First-principles data

Si5S2 (P-4m2) was studied in hybrid DFT (HSE06), where its computed band gap equals 0.9 eV. Within hybrid DFT (HSE06), SrO2 (I4/mcm) is found to have a computed band gap of 4.6 eV. KBa4C12H8 (P-3m1) was studied in r²SCAN+rVV10, where its computed band gap equals 0.0 eV. Li4ZnGe2TeSe6 (Cc) was studied in hybrid DFT (HSE06), where its computed band gap equals 2.7 eV. Within hybrid DFT (HSE06), Mg7Be16N15 (C2/m) is found to have a computed band gap of 2.1 eV. Within hybrid DFT (HSE06), Mg19OsS20 (Pmmm) is found to have a computed band gap of 1.8 eV. Within r²SCAN+rVV10, HgMo2Te4 (P-3m1) is found to have a computed band gap of 0.9 eV. YInSe2 (R-3m) was studied in DFT (r2SCAN), where its computed band gap equals 1.0 eV. TlFe(BO3)(NO3) (R3) was studied in r²SCAN+U+rVV10, where its computed band gap equals 2.4 eV. Hf3Pt3Sb4 (I-43d) was studied in hybrid DFT (HSE06), where its computed band gap equals 1.2 eV. Within hybrid DFT (HSE06), Lu2Ti3O7S2 (P2_1/m) is found to have a computed band gap of 1.9 eV. ordered Li2CuSb0.5P0.5 (Pmn2_1) was studied in DD-r²SCANH with spin-orbit coupling, where its computed band gap equals 1.1 eV. Within hybrid DFT (HSE06), LiV6Cu7 (C2/m) is found to have a computed band gap of 0.0 eV. Within hybrid DFT (HSE06), BiGaSe3 (Ama2) is found to have a computed band gap of 1.9 eV. Li2CaMgAl2N4 (P-1) was studied in hybrid DFT (HSE06), where its computed band gap equals 4.3 eV. ZrAl2Sn (I4/mmm) was studied in DFT (r2SCAN), where its computed band gap equals 0.0 eV. Within hybrid DFT (HSE06), La4O5Te (I-4) is found to have a computed band gap of 2.8 eV. Within r²SCANh, NbBO4 (I4_1/amd) is found to have a computed band gap of 4.0 eV. Within r²SCANh, Sr16UW7O40 (P1) is found to have a computed band gap of 3.7 eV. Within DFT (r2SCAN), LiZnN (Pnma) is found to have a computed band gap of 1.1 eV. When LiZnN (F-43m) is measured, the band gap is 1.98 eV (photoacoustic spectroscopy). Within HSE06+D3, chalcopyrite In0.5Al0.5As is found to have a computed band gap of 1.9 eV. Within hybrid DFT (HSE06), HfSi2N4 (R-3m) is found to have a computed band gap of 2.8 eV. Y2Sn3S6 (C2/m) was studied in HSE06+D3, where its computed band gap equals 1.8 eV. Within hybrid DFT (HSE06), TbCuSeS (P2_1/c) (remark: 4f levels left out) is found to have a computed band gap of 1.8 eV.